Calculated properties

r2SCAN meta-GGA run on cubic ScPb2TaO6 [Fm-3m] finished: density = 9.048 g/cm³, average distance from each atom to its closest neighbor = 2.174 Å, unit cell dimension a = 8.146 Å, min. NN distance for Pb = 2.880 Å; vs experiment: a = 8.136 Å (powder X-ray diffraction)